Computed values

## PtTe [R-3m], orbitals: Pt Te
r2SCAN+rVV10 results
depth of a free layer's highest filled level below the vacuum's: 4.77 eV
step in the vacuum level across a free layer: 0.00 eV
computed excess of a free layer's band gap over the crystal's: 0.00 eV
net moment of a free layer: 0 μB per nm²
exfoliation energy: 41.3 meV/Å²

## orthorhombic nickel arsenate
r2SCAN+U, with faces that a learned potential relaxed and DFT didn't results
formation energy of a 5 nm particle, from slabs that a learned potential relaxed and DFT didn't: -1.307 eV per atom

## Th5As4Se [Immm]
r2SCAN+rVV10 results
formation energy: -1.64 eV/atom

## (1 1 6)-oriented Mo4Nb2W3 surface [I4/mmm]
r2SCAN results
surface energy: 3.37 J/m2

## N5Zr6 [C2/m]
the RPA on the rivals' mixture (on r2SCAN's orbitals) results
energy above the rivals' mixture by the RPA: -1 meV per atom

## Ba2N8Si5 [Pmn21], Fe_i center
r2SCAN, against HSE06's band edges results
defect's donor level, below the conduction-band bottom: 1.56 eV
defect's deepest level, from the nearer band edge: 1.56 eV

## HfMgSc2 [Pmmn]
r2SCAN results
volume: 23.2 Å³/atom

## Al5Ba3 [P63/mmc]
r2SCAN results
net magnetic moment: 0.00 μB/atom

## (0 0 1)-oriented LiO2RbSn surface [C2/m]
r2SCAN+rVV10 results
semilocal electron affinity: 2.98 eV
semilocal ionisation energy: 5.31 eV

## BiIn4Se3 [I4/mmm]
r2SCAN+rVV10 results
density: 7.19 g/cm³
energy above competing phases: 66 meV/atom
cohesive energy: 3.09 eV/atom
states at Fermi level: 0.34 per eV per atom

## HgZnO2 [R-3m], (01-12) surface
r2SCAN results
surface energy: 0.38 J/m2

## GeSe3Y4 [I4/mmm]
r2SCAN results
elongation of the equilibrium shape: 1.05
flatness of the equilibrium shape: 1
mean surface energy of the equilibrium shape: 0.67 J/m²
formation energy of a 5 nm particle: -1.731 eV per atom
sphericity of the equilibrium shape: 0.81

## zinc-blende GaP [F-43m]
r2SCAN results
density: 4.13 g/cm³
cohesive energy: 3.64 eV/atom
experiment: density = 4.13 g/cm³ (theoretical density), cohesive energy = 168.8 kcal/mol (sphalerite, heat of atomization from formation and evaporation heats)

## (0 0 1)-oriented strontium yttrium oxide surface [Pnma]
HSE06, as a correction to r2SCAN+rVV10 results
ionisation energy by HSE06: 6.34 eV
electron affinity by HSE06 at the most stable face: 1.04 eV

## Al8CeFe4 [I4/mmm]
r2SCAN results
volume: 14.8 Å³/atom

## (1 0 1)-oriented Al2Ba6O10 surface [I4/m]
r2SCAN results
surface energy: 0.47 J/m2

## Cr3LuMg2S8 [R-3m]
r2SCAN results
density: 3.78 g/cm³
energy above competing phases: 38 meV/atom
cohesive energy: 4.41 eV/atom

## wurtzite-kesterite Ag2S4SiZn
HSE06 results
computed least direct gap: 3.04 eV
computed band gap with spin-orbit coupling: 2.92 eV
density: 4.29 g/cm³
energy above competing phases: -20 meV/atom
experiment: band gap = 3.28 eV (monoclinic, direct), optical gap = 3.28 eV (at an unstated temperature, by diffuse reflectance spectroscopy), density = 4.366 g/cm³ (monoclinic, calculated from X-ray cell)

## K3OCl [Pnma], (100) surface
r2SCAN+rVV10 results
surface energy: 0.35 J/m2

## (2 2 1)-oriented B2 CoTi surface
r2SCAN results
work function: 3.59 eV

## ditungsten trinitride [Cm]
r2SCAN results
formation energy: -0.56 eV/atom

## GdI6Tl3 [C2]
r2SCAN results
remark: the magnetic order is undecided
largest atomic moment: 7.01 μB
magnetisation: 0.17 T
lead of parallel spins over the best other order: 0.0 meV per magnetic atom

## Ge3O8Si [P3221]
r2SCAN results
formation energy: -2.07 eV/atom

## barium manganate [Pnma]
r2SCANh results
formation energy: -2.05 eV/atom
experiment: formation enthalpy = -282 kcal/mol, or -2.04 eV/atom

## CoNb3 [Pm-3n]
r2SCAN results
shear modulus: 82 GPa
Young's modulus: 214 GPa

## CaMgPd [Pnma]
r2SCAN+rVV10 results
formation energy: -0.57 eV/atom

## Ag24S8ClF7 [R3]
r2SCAN results
density: 6.55 g/cm³
energy above competing phases: 14 meV/atom
cohesive energy: 3.02 eV/atom

## (1 1 1)-oriented AuBaPtSn2 surface [P4/nmm]
r2SCAN results
work function: 3.72 eV

## (11-20)-oriented Ag3AsSe3 surface [R3c]
r2SCAN results
surface energy: 0.28 J/m2

## Li2O2Pd [Immm]
r2SCAN results
volume: 10.3 Å³/atom
experiment: volume = 10.41 Å³/atom (diffraction)

## orthorhombic lanthanum dititanate [Cmc21]
r2SCAN results
density: 5.78 g/cm³
energy above competing phases: 7 meV/atom
cohesive energy: 7.01 eV/atom
experiment: La2Ti2O7 (monoclinic layered perovskite, P21): density = 5.78 g/cm³ (theoretical density from unit cell)

## (1 1 -2)-oriented BiInS2 surface [P21/m]
r2SCAN+rVV10 results
surface energy: 0.45 J/m2